Sc2Fe2In in P4/mbm, no. 127 | PBE | ΔEf -0.18 eV atom⁻¹
CaBr2, sheet, on the lattice of PbBr2 | PBE0@PBE | calculated electronic band gap 6.92 eV
In2GaAlO6 in P-6m2, no. 187, at 8 GPa | HSE06@PBE | calculated lowest direct band-gap energy E_dir 4.391 eV
InAlN2 in P3m1, no. 156, -1% uniaxial strain parallel to [0001] | GLLB-SC | calculated lowest direct band-gap energy E_dir 2.006 eV; vs observed: Al0.5In0.5N (alloy, wurtzite, P63mc): optical gap = 2.56 eV (film, sputtered on sapphire, degenerate n-type 10^20-10^21 cm-3, Burstein-Moss shifted)
Ni2CuSn in F-43m, no. 216, at 2 GPa | PBEsol | average DOS within approximately ±0.2 eV of the Fermi level 0.554 states/eV per atom | average Fermi velocity 6.137 10⁵ m/s
HfZr3O8 in Pm | HSE06@PBE | calculated lowest direct band-gap energy E_dir 6.281 eV
BaCaTi2O6 in Fm-3m, no. 225, -1.2% (001) biaxial strain | PET-OMat-S+D3(BJ) (machine-learned potential) | atomic volume 12.0 Å3/atom
gamma-lithium phosphate | HSE06@PBE | calculated electronic band gap 7.76 eV; vs observed: optical gap = 8.16 eV (single crystal, 293 K, optical absorption edge at K = 100 cm-1)
α-germanium selenide, -1.5% uniaxial strain parallel to [001] | r²SCAN+rVV10 (remark: doubtful: two programs disagree under rev-vdW-DF2) | length of lattice vector a 11.03 Å; vs observed: GeSe (orthorhombic Pnma): a = 10.828, b = 3.834, c = 4.382 Å (300 K, Pnma setting, powder XRD, on the paper's own axes)
GeSi3O8 in Pmmm, no. 47 | GW (G0W0 from PBEsol) | calculated electronic band gap 6.66 eV
potassium iodide in Pm-3m, no. 221 | PBEsol | orientationally averaged electronic relative permittivity εr,∞ 3.393 | polarization-averaged long-wavelength refractive index 1.842 | extraordinary minus ordinary refractive index 0.000; vs observed: KI (NaCl structure, Fm-3m): electronic permittivity = 2.69 (square of refractive index); KI (cubic, Fm-3m): refractive index = 1.6201 (at 10020 nm)
sodium hydroxide in R3m, no. 160 | PBE0@PBE | calculated electronic band gap 5.97 eV
Ga7NSb6 in R3m | r²SCAN | ΔEf -0.05 eV atom⁻¹
TiMoN2 in P6_3/mmc, no. 194 | PET-OMAD-S (machine-learned potential) | K0 305 GPa
AuCd3 in Pm-3m, -0.8% biaxial strain in the (001) plane | LDA | average DOS within approximately ±0.2 eV of the Fermi level 0.293 states/eV per atom
TaWS4 in P-6m2, no. 187 | PBE+D3(BJ) | ΔEf -1.04 eV atom⁻¹
cuprite cuprous oxide, -0.75% (001) biaxial strain | PBEsol (remark: without LO-TO splitting) | maximum zone-center phonon frequency (no LO-TO splitting) 661 1/cm; vs observed: unstrained Cu2O (Pn-3m): highest zone-centre phonon = 637 cm⁻¹ (Γ4- (Γ15-) mode)
Sr2HfSnO6 in P4/mmm, at 4.5 GPa | HSE06@PBE | calculated lowest direct band-gap energy E_dir 4.767 eV
SbB2N3 in C2/m, no. 12 | rev-vdW-DF2 | atomic volume 12.5 Å3/atom
Al2B2N3P in Amm2, no. 38 | PET-OMAD-S (machine-learned potential) | atomic volume 9.9 Å3/atom
Mo5Cr2 in Fmmm | revPBE | average DOS within approximately ±0.2 eV of the Fermi level 0.734 states/eV per atom
GeSi5 in Imm2, no. 44, +1.2% shear, axes [100] and [001] | PBE (remark: doubtful) | effective mass of electrons 0.27 mₑ
K5RbS6 in Amm2, no. 38, -3% (100) biaxial strain | PBE | minimum optical phonon frequency ω_min at the Γ point (imaginary modes negative) 71.06 1/cm | orientationally averaged electronic relative permittivity εr,∞ 3.091
chromium silicon telluride in R-3, no. 148 | TASK | highest spin magnetic moment among all atomic sites 3.305 μB; vs observed: ordered moment = 2.8 μB (rhombohedral van der Waals layered, single crystal, for Cr, 2 K, isothermal magnetization)
ZrTa2HfN4 in Cmmm, no. 65, at 3 GPa | r²SCAN+rVV10 | calculated electronic band gap 0.00 eV
Ga3AlAs4 in P3m1 | PBE+D3 | calculated electronic band gap 0.40 eV; vs observed: Ga0.75Al0.25As (alloy, F-43m): band gap = 1.81 eV (film, 300 K, direct, reflectivity)
HfSi5N8 in R-3m, no. 166 | PBEsol | low-frequency dielectric constant 20.9
tin monosulfide, sheet | PBE (remark: without LO-TO splitting) | maximum zone-center phonon frequency (no LO-TO splitting) 292 1/cm
Cs5RbBr6 in P2/m, no. 10 | PET-OMAD-S+D3(BJ) (machine-learned potential) | atomic volume 34.9 Å3/atom
Mn2BiI in P3m1, no. 156 | PBE+U | atomic volume 29.5 Å3/atom
AuAg2Cu2In7 in P2, no. 3, ε_biax = -3% in the (001) plane, all other strains zero | WC | average DOS within approximately ±0.4 eV of the Fermi level 0.352 states/eV per atom
VMnAlC in P-3m1, no. 164, P3m1 ordering, 0% unlike pairs | PBEsol (remark: doubtful: it includes the strain energy of another functional's geometry) | ΔE relative to the P-6m2 configuration -14.91 meV/atom